DFT results

We ran DFT (PBEsol) on MnFe2Pd4Ni5 intermetallic (space group Pmm2, orthorhombic) (biaxially strained by -1% in the (001) plane) and found that its net magnetic moment is 1.19 μB/atom.
When Hf2Zr2S3Se5 (space group P3m1) is calculated with MACE-MPA-0+D3(BJ) (machine-learned potential), the volume is 23.3 Å³/atom.
We ran DFT (r2SCAN) on spinel cobalt ferrite (space group Fd-3m, cubic) and found that its spin polarisation near the Fermi level is 3.67 % and its largest spin moment on one atom is 4.025 μB.
We ran MACE-MPA-0 (machine-learned potential) on CGe2O6 (space group C222, orthorhombic) and found that its volume is 13.4 Å³/atom.
When the iron cobalt oxide FeCo4O5 (space group P-1, triclinic) is calculated with PBE+U, the formation energy is -1.30 eV/atom.
We ran DFT (PBEsol) on monoclinic soda ash (biaxially strained by +1% in the (010) plane) and found that its volume is 11.6 Å³/atom. When unstrained Na2CO3 (C2/m) is measured, the volume is 11.56 Å³/atom (295 K, diffraction).
When BaCd2P2 (space group P-3m1) is calculated with DFT (PBEsol), the shear modulus (Hill average) is 34.96 GPa, the Young's modulus (Hill average) is 87.39 GPa, the elastic constant C11 is 112.8 GPa, the elastic constant C12 is 33.30 GPa and the elastic constant C13 is 33.23 GPa.
When W3Pt intermetallic (space group Pm-3m, cubic) is calculated with DFT (PBE), the volume is 15.9 Å³/atom.
We ran DFT (PBEsol) on BaAl2SnO6 (space group I-42m) and found that its formation energy is -2.41 eV/atom.
We ran DFT (LDA) on CdI2-type hafnium disulphide and found that its shear modulus (Hill average) is 32.07 GPa, its Young's modulus (Hill average) is 77.32 GPa, its elastic constant C11 is 155.9 GPa, its elastic constant C12 is 29.24 GPa and its elastic constant C13 is 8.98 GPa.
When BiInSe2Te (space group R3m, rhombohedral) is calculated with PBE+D3(BJ), the density is 7.099 g/cm³, the mean distance to the nearest neighbour is 2.883 Å, the lattice constant a is 4.168 Å, the lattice constant c is 28.42 Å and the mean distance from the Bi site to its 6 nearest neighbours is 2.975 Å.
We ran DFT (PBE) on bismuth oxytelluride (Bi2O2Te) (space group I4/mmm, tetragonal) (cell parameters taken from Bi2O2Se) and found that its shear modulus (Hill average) is 47.06 GPa, its Young's modulus (Hill average) is 122.4 GPa, its elastic constant C11 is 170.4 GPa, its elastic constant C12 is 99.18 GPa, its elastic constant C13 is 69.49 GPa and its elastic constant C33 is 126.7 GPa.
When ordered PbSe0.8Te0.2 (space group C2/m, monoclinic) is calculated with PET-OMat-S (machine-learned potential), the volume is 31.1 Å³/atom.
When ordered Hf0.2Ti0.8Se2 (space group P-3m1, trigonal) (+2.4% biaxial (0001) strain at constant perpendicular cell length) is calculated with DFT (PBE), the density of states within about 0.4 eV of the Fermi level is 0.292 states/eV per atom.
We ran PET-OMat-S (machine-learned potential) on hexagonal tungsten monocarbide (space group P-6m2, hexagonal) and found that its formation energy is -0.18 eV/atom. Measurements on it find a formation enthalpy of -40.47 kJ/mol (298.15 K).
We ran DFT (r2SCAN) on the magnesium zinc oxide Mg2ZnO3 (space group P-3m1, trigonal) (ε_[0001] = -0.8%, uniaxial) (remark: without LO-TO splitting) and found that its highest zone-center phonon frequency is 638 cm-1.
We ran PBE+D3 on Al2GaNP2 (space group I-4m2, tetragonal) and found that its hole mass (harmonic mean over directions) is 0.256 m_e.
When ordered Mg0.2Cd0.8O (space group R-3m, rhombohedral) is calculated with MACE-MPA-0 (machine-learned potential) (remark: without LO-TO splitting), the highest zone-center phonon frequency is 461 cm-1.
When the yttrium gallium aluminum nitride Y3Ga2Al3N8 (space group Cm, monoclinic) is calculated with DFT (PBEsol), the calculated band gap is 0.93 eV.
When NbS2Se2W (space group P-6m2, hexagonal) (0.5 GPa) is calculated with DFT (r2SCAN), the density of states within about 0.2 eV of the Fermi level is 0.432 states/eV per atom.
We ran MACE-MPA-0 (machine-learned potential) on O6PbSrTiZr (space group I-4, tetragonal) and found that its formation energy is -2.92 eV/atom.
When the hafnium niobium nitride HfNb5N6 (space group P-6m2, hexagonal) (ε_[11-20] = -1.2%, uniaxial) is calculated with MACE-MPA-0 (machine-learned potential), the volume is 10.9 Å³/atom.
When the sodium manganese phosphide Na8MnP4 (space group Fd-3m, cubic) is calculated with DFT (PBE), the formation energy is -0.36 eV/atom.
When ordered In0.5Al0.5P (space group P3m1, trigonal) is calculated with PET-OMat-S (machine-learned potential), the volume is 23.5 Å³/atom.
We ran PW91 on Ba3N (space group P63/mcm) (+1% uniaxial strain along [0001]) and found that its calculated band gap is 0.00 eV. As measured, unstrained Ba3N (P63/mcm) has a band gap of 0 eV (metallic, no gap).
We ran DFT (r2SCAN) on CsBiF4 (space group R-3m) (+1.5% shear strain between [0001] and [1-100]) and found that its mean distance to the nearest neighbour is 2.427 Å, its shortest distance from Cs to its first shell of neighbours is 2.928 Å and its longest distance from Cs to its first shell of neighbours is 2.956 Å.
When the lithium manganese chloride Li2MnCl4 (space group Fmmm, orthorhombic) (biaxially strained by +1.5% in the (001) plane) is calculated with DFT (PBE) (remark: doubtful), the mean electron effective mass is 8.12 m_e.
We ran DFT (PBE) on CrGe2Si2W (space group Amm2, orthorhombic) (biaxially strained by +2% in the (100) plane) and found that its density of states within about 0.2 eV of the Fermi level is 0.212 states/eV per atom, its energy relative to the unstrained cell is 13.84 meV/atom and its mean in-plane stress, positive in tension is 7.742 GPa.
When an isolated sheet of SeTeV (uniaxial ε = +3% along the shortest lattice translation) is calculated with r2SCAN+rVV10, the largest spin moment on one atom is 1.265 μB, the energy relative to the unstrained cell is 6.201 meV/atom and the uniaxial stress, positive in tension is 1.858 N/m.
When ordered Ge0.5Si0.5C (space group P-4m2, tetragonal) is calculated with DFT (PBE) (remark: without LO-TO splitting), the highest zone-center phonon frequency is 762 cm-1.
We ran AM05 on the lead tin niobium oxide Pb2SnNbO6 (space group P4/mmm, tetragonal) (15 GPa) and found that its volume is 12.7 Å³/atom.
We ran WC on Ta7Fe6 intermetallic (space group R-3m, rhombohedral) and found that its net magnetic moment is 0.49 μB/atom.